Simulation summary

Crystal; Symmetry; Case; experiment; Method; Remark; Result
Tl2SbBi; P-4m2, #115; -; -; DFT (LDA); -; density of states N(E) averaged over approximately E_F ± 0.4 eV 0.216 states/eV per atom
C4H3BrN2; P21/c, #14; under an applied pressure of 3 GPa; C4H3BrN2 (P21/c) at ambient pressure: volume = 12.61 Å³/atom (193 K, diffraction); r²SCAN+D3(BJ); -; cell volume per atom 10.4 A^3/atom
Y3GaSe2; Immm; -; -; MGGAC; -; density of states N(E) averaged over approximately E_F ± 0.4 eV 0.216 states/eV per atom
Hg3BeS4; P-43m, #215; under an applied pressure of 2 GPa; -; DFT-PBEsol; -; "threshold energy for strong absorption (10 per micrometer) 2.116 eV; reflectivity R(λ = 589 nm) 30.11 %; index of refraction at 589 nm 3.363; imaginary part of the refractive index at 589 nm 0.460; index of refraction at 193 nm 2.164; imaginary part of the refractive index at 193 nm 1.603"
LaCuIn; P63/mmc; on the lattice of LaZnIn; -; OFR2; -; density of states N(E) averaged over approximately E_F ± 0.2 eV 1.029 states/eV per atom
Ir7Cr; Fm-3m, #225; ε_biax = +1.5% in the (111) plane; -; DFT-HSE06; -; magnetic moment 0.16 μB/atom
Sn3GeTe4; R3m, #160; -; -; PET-MAD-S 1.6 (machine-learned potential); -; enthalpy of formation -0.21 eV per atom
ferroelectric TaLiO3; -; uniaxially strained by -1% along [1-100]; -; DFT-PBEsol; -; average electron effective mass 0.95 m0
Ni3Ti2; Cmcm, #63; uniaxially strained by +3% along [100]; -; MEAM (force field); doubtful: it relaxed to a cell whose proportions differ from the given one's by over 8%; cell volume per atom 13.1 A^3/atom
WVB4; Pmmm, #47; uniaxial [100] strain of +2%, laterally clamped; -; DFT-r2SCAN; -; "average nearest-neighbor distance ⟨d_NN⟩ 1.942 angstrom; smallest first-neighbour distance of tungsten 2.360 angstrom; d_max from W to its first coordination shell 2.374 angstrom"
Al4Nb2Sc; I4/mmm, #139; -; -; PBEsol+U; -; density of states N(E) averaged over approximately E_F ± 0.2 eV 0.475 states/eV per atom
chalcopyrite-type CuPN2; -; -; -; DFT-r2SCAN; -; "m_h* (harmonic average over directions) 2.051 m0; median optical transition energy E_med 8.432 eV"
CdKGeO3F; P-6m2, #187; -; -; HSE06@PBE; -; theoretical minimum direct band gap 2.544 eV
TaK3SeTe3; R3m, #160; uniaxially strained by +0.5% along [0001]; -; revM11; -; theoretical minimum direct band gap 6.276 eV
NiK2Cl5; I4mm, #107; -; -; DFT-HSE06; -; magnetic moment 0.12 μB/atom
D019 GaFe3; P63/mmc, #194; +3% (0001) biaxial strain, out-of-plane dimension fixed; -; AM05; -; magnetic moment 1.67 μB/atom
Cu3SrO4; P4/mmm, #123; -; -; MACE-MPA-0 (machine-learned potential); -; "VRH shear modulus G 33.45 GPa; Hill Young's modulus E_H 87.67 GPa; stiffness matrix element C11 277.8 GPa; stiffness matrix element C12 107.2 GPa; stiffness matrix element C13 24.44 GPa; stiffness matrix element C33 56.66 GPa"
Ta2BaSe2S4; Cm, #8; under an applied pressure of 2 GPa; -; DFT-HSE06; -; "theoretical minimum direct band gap 1.759 eV; m_h* (harmonic average over directions) 0.472 m0"
PtCdBa; P4/nmm, #129; ε_biax = +1.2% in the (001) plane; -; PET-OMAD-S (machine-learned potential); -; cell volume per atom 26.5 A^3/atom
PbHfSn2O6; R3, #146; -; -; DFT (LDA); doubtful: it includes the strain energy of another functional's geometry; enthalpy of formation -1.99 eV per atom
BaCO3; R32, #155; -; BaCO3 (Pnma): volume = 15.19 Å³/atom (diffraction); DFT-PBEsol; -; cell volume per atom 16.8 A^3/atom
Cd4Hg2S3Se3; P3m1, #156; ε_biax = -0.8% in the (0001) plane; -; Stillinger-Weber (force field); -; cell volume per atom 26.0 A^3/atom
SnCdCu2SeTe3; Ama2, #40; -; -; DFT-PBEsol; -; cell volume per atom 28.0 A^3/atom
Ga4As3Sb; P-4m2; -; -; DFT-PBEsol; -; cell volume per atom 24.3 A^3/atom